Compound, Symmetry, Case, Functional, Calculated band-gap energy [eV], experiment
SiO2, P6422, -, DFT (PBEsol), 5.5, SiO2 (phase not stated): band gap 9.1 eV (298 K)
VNbN₂, No. 187, -, DFT (PBE), 0.0, -
In₃GaTe₂Se₂, No. 156, -3.6% biaxial strain in the (0001) plane, r2SCAN+rVV10, 0.6, -
HfNb₅N₆, No. 187, -, r2SCAN meta-GGA, 0.0, -
Si₃GeSn₂, No. 44, -, HSE06 hybrid DFT, 0.8, -
Si2N2O, Cmc21, -0.8% biaxial strain in the (001) plane, HSE06 hybrid DFT, 6.7, -
PbO, -, "sheet, +1.5% uniaxial strain in its plane, at right angles to a shortest lattice vector", HSE06@PBE, 3.5, -
YCuTe₂, No. 156, -1.2% biaxial strain in the (10-10) plane, PBE0, 1.6, "unstrained YCuTe2 (low-temperature trigonal, P-3m1): band gap 0.6 eV (ceramic)"
PtPdNi₂Si₄, No. 6, +2% biaxial strain in the (100) plane, SCAN, 0.0, -
GaBO₂Se, No. 9, on the lattice of GaBO2Te, rSCAN, 1.1, -
BeIBr, No. 46, -3.6% biaxial strain in the (001) plane, r2SCAN+D3(BJ), 4.8, -
MnNiP, No. 189, +1.5% biaxial strain in the (0001) plane, RPBE, 0.0, -
TiAl₂NbCo₈, No. 160, -, DFT (PBEsol), 0.0, -
MgZn₄O₅, No. 160, -, DFT (PBEsol), 1.1, "Mg0.2Zn0.8O (wurtzite, P63mc): band gap 3.58 eV (film, 300 K, UV-Vis transmittance and reflectance)"
Ba2In2O5, Ima2, -, RPBE, 1.1, "optical gap 2.94 eV (at an unstated temperature, by diffuse reflectance spectroscopy, on a polycrystal)"
Al₂GaP₂As, No. 156, +1% uniaxial strain along [11-20], HSE06@PBE, 1.8, -
Ta₂O₅, No. 65, -, GW (G₀W₀@PBE), 3.4, "Ta2O5 (Amm2): band gap 4.0 eV (powder, diffuse reflectance)"
HfCu, P-6m2, on the lattice of TiCu, DFT (PBEsol), 0.0, -
Ga₂AlBN₄, No. 156, -, DFT (PBE), 3.1, -
In2GaAlO6, P-6m2, at 9 GPa, RPBE, 1.9, -
LiNbO3, Pm-3m, -, LAK, 2.2, LiNbO3 (R3c): band gap 4.19 eV (ultraviolet reflectivity)
Li₂Pt, No. 191, -, r2SCAN meta-GGA, 0.0, -
Pd3Ni3GeSi2, P-6, at 4 GPa, DFT (PBEsol), 0.0, -
CoNiGeSi, No. 99, on the lattice of PtNiGeSi, rSCAN, 0.0, -
VS₂, -, "sheet, -2.4% biaxial strain in its plane", HSE06 hybrid DFT, 0.0, -
sillimanite (Al2SiO5), Pnma, -, HSE06@PBE, 7.1, "band gap 9.1 eV (single crystal, XPS valence edge plus core-level electron energy loss onset)"
HfZrSi₂O₈, No. 119, -4.5% biaxial strain in the (110) plane, DFT (PBEsol), 4.7, -
GaBAs2, P3m1, -, r2SCAN meta-GGA, 0.0, -
Ga₇As₂Sb₅, No. 160, -, DFT-LDA, 0.0, -
Hf₃CN₂, No. 11, +2% biaxial strain in the (001) plane, r2SCAN meta-GGA, 0.0, -
CaMg₂Sb₂, No. 164, +1.2% uniaxial strain along [1-100], GW (G₀W₀@PBE), 1.5, -
CdZnSe₂, No. 115, -, PBE+D4, 0.8, "CdZnSe2 (alloy, F-43m): band gap 2.1 eV (experimental value quoted from Adachi's 2009 compilation)"